r²SCAN gives Ba2LaNbO6 in C2/m, No. 12 a static relative permittivity of 47.8. When Ba2LaNbO6 (C2/m) is measured, the static permittivity is 45 (Hakki-Coleman resonator).
r2SCAN and r2SCAN+rVV10 gives tungsten telluride (WTe2) in R3m, No. 160 a static relative permittivity of 15.0.
r²SCAN gives FeSe2 in Pa-3 a static relative permittivity of 21.9.
r²SCAN gives Ba7Cl2F12 in P-6, No. 174 a static relative permittivity of 9.8.
r²SCAN gives LiGaCl3 in Pnma a static relative permittivity of 9.0.
r²SCAN gives alpha-dysprosium(III) sulfide a static relative permittivity of 17.3. When Dy2S3 (γ, Th3P4-defect structure, I-43d) is measured, the static permittivity is 17.1.
r²SCAN predicts that Na8TiAs4 in Fd-3m has a static relative permittivity of 10.0.
r2SCAN and r2SCAN+rVV10 predicts that silicon ditelluride (SiTe2) in P21/c, No. 14 has a static relative permittivity of 8.9.
r²SCAN predicts that Na3BiMg2O6 in C2/m, No. 12 has a static relative permittivity of 8.8.
r2SCAN and HSE06 predicts that Ba2Gd(CO3)2F3 in Pbcn, No. 60 has a static relative permittivity of 8.7.
r2SCAN+U and HSE06 predicts that MnSe2O5 in Pbcn has a static relative permittivity of 9.2.
r²SCAN predicts that ordered Hf0.25Zr0.75O2 in P1, No. 1 has a static relative permittivity of 24.7.
r2SCAN+U and HSE06 predicts that ZnMnSiO4 in Cmcm has a static relative permittivity of 11.2.
r2SCAN and r2SCAN+rVV10 predicts that Ba3Ag2S4 in C2/m, No. 12 has a static relative permittivity of 15.0.
r²SCAN predicts that magnesium hydroxyfluoride (Mg(OH)F) in Pnma, No. 62 has a static relative permittivity of 5.9.
r²SCAN gives La4O4S3 in Amm2, No. 38 a static relative permittivity of 17.9.
r²SCAN predicts that RbGa3(SeO3)2F6 in P63mc, No. 186 has a static relative permittivity of 8.3.
r²SCAN gives SrBiSbO6 in P-31c, No. 163 a static relative permittivity of 9.8.
r2SCAN+rVV10 and PBEsol+U gives Zn4MnTe5 in Cm, No. 8 a static relative permittivity of 11.0.
r2SCAN and r2SCAN+rVV10 predicts that Ba2MgAsP in Cmc21, No. 36 has a static relative permittivity of 15.4.
r²SCAN gives RbOH·H2O in Cmc21, No. 36 a static relative permittivity of 6.4.
r²SCAN predicts that Ba3In2O6 in I4/mmm, No. 139 has a static relative permittivity of 22.2.
r²SCAN gives Sr2NbWN5 in Cmc21 a static relative permittivity of 23.2.
r²SCAN predicts that BaAlSi4O3N5 in Cmc21, No. 36 has a static relative permittivity of 13.2.
r²SCAN gives Sr2(CN2)Cl2 in C2/m, No. 12 a static relative permittivity of 6.9.
r²SCAN gives silicon pyrophosphate (SiP2O7) in P21/c, No. 14 a static relative permittivity of 8.1.
r2SCAN and r2SCAN+rVV10 predicts that Mg4Te3S in Pmn21 has a static relative permittivity of 7.2.
r2SCAN+rVV10 and HSE06 predicts that MnSiS4 in C2/m has a static relative permittivity of 15.1.
r2SCAN and HSE06 predicts that Ca2V2O7(O2) in C2/c, No. 15 has a static relative permittivity of 7.3.
r²SCAN predicts that Nb12MoO33 in P1, No. 1 has a static relative permittivity of 45.2.
r²SCAN gives ZnBeS2 in Pna21 a static relative permittivity of 8.0.
r2SCAN and PBEsol+U gives Zn2AlCr3Se8 in R-3m, No. 166 a static relative permittivity of 13.9.